Simulation summary

With hybrid DFT (HSE06), we obtain for MgZnSe2 (magnesium zinc selenide) in I-42d, No. 122 an average volume per atom of 25 Å³ per atom.
Calculations on MnPtAu intermetallic in Imm2, No. 44 with DFT (PBE) yield an average volume per atom of 16 Å³ per atom.
With r2SCAN+rVV10, we obtain for K3O(N3) in Cc an average volume per atom of 19 Å³ per atom.
Calculations on Cd2Mn3O8 (cadmium manganese oxide) in C2/m, No. 12 with DFT (r2SCAN) yield an average volume per atom of 11 Å³ per atom. Measurements on Cd2Mn3O8 (C2/m) find a volume of 11.22 Å³/atom (diffraction).
With DFT (r2SCAN), we obtain for Li6MgHfO6 (lithium magnesium hafnium oxide) in R3, No. 146 an average volume per atom of 9 Å³ per atom.
With DFT (r2SCAN), we obtain for TaRe3 intermetallic in P63/mmc, No. 194 (no spin) an average volume per atom of 16 Å³ per atom.
With DFT (r2SCAN), we obtain for NbW5B4 in Pmm2 (no spin) an average volume per atom of 12 Å³ per atom.
Calculations on Ni2ZnSe (nickel zinc selenide) in I4/mmm, No. 139 with DFT (r2SCAN) yield an average volume per atom of 13 Å³ per atom.
With r2SCAN0, we obtain for RbLi4F5 (rubidium lithium fluoride) in Cmmm, No. 65 an average volume per atom of 11 Å³ per atom.
Calculations on Na2PdS2 (sodium palladium sulfide) in Cmc21, No. 36 with DFT (r2SCAN) yield an average volume per atom of 20 Å³ per atom.
With DFT (r2SCAN), we obtain for CoZn intermetallic in Pm-3m, No. 221 an average volume per atom of 12 Å³ per atom.
Calculations on Ra2AgO3 (radium silver oxide) in C2/m, No. 12 with DFT (r2SCAN) yield an average volume per atom of 20 Å³ per atom.
With r2SCAN+U, we obtain for CrSbF8 in C2221, No. 20 an average volume per atom of 14 Å³ per atom.
Calculations on LiAsO3 in R-3, No. 148 with DFT (r2SCAN) yield an average volume per atom of 17 Å³ per atom. In the lab, LiAsO3 (C2/c) shows a volume of 11.80 Å³/atom (diffraction).
Calculations on AlCrF5 in C2/c with r2SCAN+U+rVV10 yield an average volume per atom of 12 Å³ per atom.
With DFT (PBE), we obtain for Ag2NiO2 (silver nickel oxide) in C2/m, No. 12 an average volume per atom of 12 Å³ per atom. As measured, Ag2NiO2 (C2/m) has a volume of 11.82 Å³/atom (diffraction).